Calculated properties

Task: estimate the DFT (PBE) result for aluminum gallium oxide (AlGaO<sub>3</sub>) [R3c] (+1.2% isotropic strain within the (0001) plane).
Answer: calculated band gap 3.31 eV
As measured, AlGaO3 (alloy, R-3c) has a band gap of 6.45 eV (film, XPS energy-loss onset).

Task: estimate the DFT (PBEsol) result for MnPt6Si [P4/mmm] (remark: not the ground state).
Answer: calculated band gap 0.00 eV

Q: What does GFN1-xTB (tight binding) give for HfZrTi2S8 [Pm] (-1.2% biaxial strain in the (001) plane) (remark: doubtful: it relaxed to a cell whose proportions differ from the given one's by over 8%)?
A: The calculated band gap is 0.33 eV.

Task: estimate the PBE0@PBE result for AlNO<sub>4</sub> [I-4].
Answer: calculated band gap 8.56 eV

Task: estimate the GW (G₀W₀@PBEsol) result for cubic strontium titanium trioxide.
Answer: calculated band gap 3.45 eV
Measurements on SrTiO3 (Pm-3m) find a band gap of 3.3 eV (cubic perovskite, indirect, approximate).

Q: What does DFT (PBEsol) give for cadmium yttrium niobium oxide (Cd<sub>2</sub>YNbO<sub>6</sub>) [Cc]?
A: The calculated band gap is 2.60 eV.

Task: estimate the HSE06 hybrid DFT result for Al4P3As [Cm] (on the lattice of Ga4P3As).
Answer: calculated band gap 2.20 eV

Q: What does MS2 give for rubidium iron fluoride (RbFeF<sub>3</sub>) [Pm-3m] (remark: not the ground state)?
A: The calculated band gap is 0.00 eV.